Computed values

[r²SCAN] RhSn4 in C2/m: ΔEf = -0.17 eV atom⁻¹
[r2SCAN+rVV10] AsCr2HK2O10 in P31: average volume per atom = 14.9 Å3/atom [experiment: volume = 15.61 Å³/atom (296 K, diffraction)]
[r²SCAN] C3Li5Nb2Sc2 in P-3m1: average volume per atom = 17.3 Å3/atom
[r²SCAN] CoGePa in C2/m: ΔEf = -0.57 eV atom⁻¹
[r²SCAN] ordered FeAs0.5P0.5 in P21/m: average volume per atom = 12.6 Å3/atom
[HSEsol] Pd3Rb2S4 in Fmmm: calculated electronic band gap = 2.21 eV
[HSE] B2GaKO5 in C2: ΔEf = -2.32 eV atom⁻¹
[r2SCAN+rVV10] Br5Cs2SrTl in Cmc21: ΔEf = -1.90 eV atom⁻¹
[GGA-PBE] Cu5LuS4 in P-1, spin polarization neglected: ρ = 6.09 g/cc, crystal binding energy relative to isolated atoms = 3.99 eV atom⁻¹ [experiment: Cu5LuS4 (hexagonal Cu5RTe4 type): density = 5.77 g/cm³ (direct density measurement)]
[r²SCAN] CdSSe in P213: bulk modulus B = 61 GPa
[HSEsol] CaSe2Te2Y2 in P2/m: ΔEf = -1.94 eV atom⁻¹
[HSE] Ag3Te4V in P-43m: calculated min. direct gap = 1.39 eV
[r²SCAN] NaBaP in P-62m: ρ = 3.72 g/cc, energy above the convex hull of competing phases = -72 meV per atom, crystal binding energy relative to isolated atoms = 3.15 eV atom⁻¹
[a learned potential, harmonic, on a structure that the potential relaxed and DFT didn't] Li2FeSiO4 in P21: lowest Γ-point optical phonon frequency from a machine-learned potential (negative if imaginary) = 106 1/cm, maximum phonon frequency at Γ from a machine-learned interatomic potential (no NAC) = 995 1/cm, lowest phonon frequency at cell-doubling wavevectors from a machine-learning potential (negative if imaginary) = 74 1/cm, frequency of the most unstable phonon mode with a machine-learned interatomic potential (negative, or 0 if all modes are stable) = 0 1/cm, phonon ω_max (MLIP) = 1044 1/cm, MLIP-predicted mean phonon wavenumber = 446 1/cm
[r2SCAN with spin-orbit coupling] AgAuI6K2 in C2/m: r²SCAN spin-splitting energy ΔE at the VBM = 0.000 meV, αR (VBM, r2SCAN) = 0.00 eV Å, CBM spin splitting (r2SCAN) = 0.000 meV, r²SCAN conduction-band-edge Rashba constant = 0.00 eV Å, valence-band-edge valley splitting calculated with r²SCAN = 0.000 meV
[r²SCAN] GdRh3Si2 in P6/mmm: bulk modulus B = 188 GPa
[r²SCAN] V4WO13 in Pmm2: net magnetic moment μ = 0.00 μ_B/atom
[r²SCAN] PbPdO2 in Imma: ΔEf = -0.93 eV atom⁻¹
[r²SCAN] Na3P2Ru2 in I4/mmm: ΔEf = -0.54 eV atom⁻¹
[GGA-PBE] Ca3Cu in Pnma: net magnetic moment μ = 0.00 μ_B/atom
[r2SCAN+rVV10] antiperovskite BrK3O: average volume per atom = 27.3 Å3/atom
[HSE06+D3] CsO2Tl in C2/c: average volume per atom = 21.2 Å3/atom
[r2SCAN+U] FeHO2 in Pca21: ΔEf = -1.48 eV atom⁻¹ [experiment: FeHO2 (α, goethite, Pnma): formation enthalpy = -133.6 kcal/mol]
[r2SCAN+rVV10] SnTe5Tl2 in I4/mcm: calculated electronic band gap = 0.00 eV [experiment: SnTe5Tl2 (phase not stated): band gap = 0.25 eV (Seebeck curve shape)]